DFT results

Ga2SeTe2 (Cc), P substituting for Se, 1 in 6 / DFT (PBEsol) (remark: doubtful) / calculated largest gap near EF 0.435 eV [measured: undoped Ga2SeTe2 (defect zincblende, vacancies without long-range order, F-43m): band gap = 1.27 eV (optical transmission and reflectance)]
orthorhombic TaNb3C2 (Pmn2_1), (100)-oriented surface, thickness t = 9.2 Å / r²SCAN+SOC / work function 3.38 eV
trigonal Mg2Al2S3Te2 (P-3m1) / SCAN+rVV10 / reciprocal of the direction-averaged inverse hole effective mass 0.355 m_0
Hf4ZrSTe9, neutral Te vacancy (V_Te) (site 4 of 9) in a sheet, relative to the pure elements, supercell of 30 atoms / r2SCAN meta-GGA / defect formation energy 2.69 eV
Y2ZnAl (Amm2), neutral Y interstitial, 24-atom cell, from the pure elements / PET-MAD-S 1.6 (machine-learned potential) / defect formation energy 2.40 eV
NiAgIn4 (P4/mmm), neutral Ni-on-Ag antisite, 24-atom cell, from the pure elements / PET-OMat-S (machine-learned potential) / defect formation energy -0.08 eV
triclinic Ba3Sr3Ca8 (P-1), neutral Sr vacancy (V_Sr) (next to 4 Ba, 6 Ca and 2 Sr), 28-atom host supercell / DFT-LDA / N(E) within ~0.4 eV of EF 1.391 states/eV per atom
B2 CoAl (Pm-3m), Ni substituting for Co, 1 in 16 / HSE06 hybrid DFT / substitution energy E_sub -0.06 eV
tetragonal Ir3RhAl4 (I4/mmm), (100)-oriented surface, thickness t = 8.4 Å / r2SCAN meta-GGA / average nearest-neighbor distance ⟨dNN⟩ 2.534 Å / distance between the top and bottom atomic planes of the slab 6.528 Å / smallest interatomic separation 2.492 Å
tetragonal Pt2NiZn (I4/mmm) / PBEsol+DMFT / max. long-lived d moment (PM state) 0.492 μ_B / maximum instantaneous local moment of a d shell 1.039 μ_B
orthorhombic BaYAgS2Se (Cmcm), neutral Ba vacancy (V_Ba), relative to the pure elements, supercell of 36 atoms / HSE06 hybrid DFT (remark: doubtful: it includes the strain energy of another functional's geometry) / defect formation energy 7.01 eV
monoclinic In3AlAs2Sb2 (Cm), Se-for-Sb substitution (Se_Sb) (site 1 of 4), 1 of 8 replaced / r2SCAN meta-GGA / lattice constant a 28.77 Å / lattice parameter b 4.419 Å / unit-cell edge length c 7.636 Å / ⟨d⟩ from the doped site to its 4 NNs 2.751 Å / volume change per atom -0.110 %
tetragonal YCuSi (P4/nmm), Pb-for-Si substitution (Pb_Si), 1 of 8 replaced / DFT-LDA (remark: doubtful: it includes the strain energy of another functional's geometry) / substitution energy E_sub 0.83 eV
RbSb (P212121), Sn substituting for Sb (7-fold site), 1 in 16 / HSE06 hybrid DFT / calculated largest gap near EF 0.595 eV / calculated occupied-unoccupied gap 0.595 eV / total spin moment per cell 1 μ_B / largest local spin magnetic moment μ_spin 0.263 μ_B [measured: undoped RbSb (P212121): band gap = 0.88 eV]
monoclinic OsHCl6 (C2/m), Tc-for-Os substitution (Tc_Os), 1 of 4 replaced / r²SCAN+rVV10 / total spin moment per cell 1 μ_B / largest local spin magnetic moment μ_spin 1.660 μ_B
triclinic K2Sn4Se5S3 (P1) / HSE06 hybrid DFT / calculated band gap 2.26 eV
Ca2Zn4Ga3Si (P-4m2), Ag substituting for Zn (site 3 of 3), 1 in 12 / r2SCAN meta-GGA (remark: doubtful) / N(E) within ~0.4 eV of EF 0.287 states/eV per atom
tetragonal Cs2NaNbOF5 (I4mm), Ta-for-Nb substitution (Ta_Nb), 1 of 4 replaced / r2SCAN meta-GGA / lattice constant a 6.326 Å / volume change per atom 0.137 %
monoclinic Mg5Zn3 (C2/m), Sn-for-Zn substitution (Sn_Zn) (next to 8 Mg and 4 Zn), 1 of 12 replaced / DFT (PBEsol) / lattice constant a 6.198 Å / lattice parameter b 6.189 Å / unit-cell edge length c 8.506 Å / ⟨d⟩ from the doped site to its 12 NNs 3.008 Å / volume change per atom 2.357 %
monoclinic InSe2 (C2/m) / HSE06+D3(BJ) / V/N 24.8 Å³ per atom
tetragonal ZrPd2Ag (P4/mmm) / HSE03 / N(E) within ~0.2 eV of EF 0.278 states/eV per atom / average vF 7.364 10⁵ m/s
orthorhombic Ti4MoRh11 (Amm2), near pair / MS0 / N(E) within ~0.4 eV of EF 0.730 states/eV per atom
orthorhombic HfSnS3Se (Imm2) / PET-OMAD-S (machine-learned potential) / frequency of the lowest Γ-point optical mode (negative values denote imaginary frequencies) 41.51 1/cm
tetragonal Mg3Pd12Ag (P4/mmm), neutral Pd vacancy (V_Pd) (site 2 of 5), relative to the pure elements, supercell of 32 atoms / OFR2 (remark: doubtful: it includes the strain energy of another functional's geometry) / defect formation energy 1.21 eV
tetragonal FrNa2SbS4 (I-42m) / HSE06 hybrid DFT / calculated band gap 3.45 eV
tetragonal ZrCrB (P4/nmm), (001)-oriented surface, thickness t = 13.4 Å / r2SCAN meta-GGA / surface energy σ 1.79 J/m²
monoclinic Ca5Ag (C2/m), (010)-oriented surface, thickness t = 7.7 Å / r2SCAN meta-GGA / work function 2.79 eV
tetragonal Mg2WRh3 (P4/mmm), Zn-for-Mg substitution (Zn_Mg), 1 of 8 replaced / vdW-DF3-opt1 / N(E) within ~0.4 eV of EF 0.617 states/eV per atom
FePt (C2/m), (100) surface, 13.0 Å film / r2SCAN meta-GGA / magnetization M 1.78 Bohr magnetons per atom
Pb2SeTe (Pmn21), (100) surface, 9.1 Å film / GW (G₀W₀@r²SCAN) / calculated minimum direct band gap 1.740 eV [measured: bulk PbSe0.5Te0.5 (alloy, Fm-3m): band gap = 0.3 eV (300 K, optical gap)]
Ag2S (P212121), (100) surface, 8.8 Å film / HISS / calculated minimum direct band gap 2.784 eV [measured: bulk Ag2S (P21/c): band gap = 1.1 eV (approximate)]
Na4Ag2PSb (Amm2), S substituting for Sb, 1 in 4 / DFT (PBEsol) / substitution energy E_sub -0.55 eV